When KYCl4 in P2/c is calculated with r²SCAN0, the average volume per atom is 32.1 Å³/atom. When Ta3Co8Si3 in Fm-3m (no spin) is calculated with r²SCAN, the average volume per atom is 11.9 Å³/atom. We ran r²SCAN on cubic pyrochlore Ca2Os2O7 and found that its average volume per atom is 12.2 Å³/atom. Measurements on Ca2Os2O7 (Imma) find a volume of 12.22 Å³/atom (diffraction). When K2NiF4-type K2CoF4 in I4/mmm is calculated with r²SCAN+U, the average volume per atom is 15.4 Å³/atom. We ran r²SCAN on Cs2TlAlH6 in C2/m (no spin) and found that its average volume per atom is 22.6 Å³/atom. When Cr5F11 in Amm2 is calculated with r²SCAN+U, the average volume per atom is 14.0 Å³/atom. We ran r²SCAN+U on NiFe2TiO6 in Pc and found that its average volume per atom is 10.2 Å³/atom. When ReFe4Ru7Ga4 in P-43m is calculated with r²SCAN, the average volume per atom is 13.2 Å³/atom.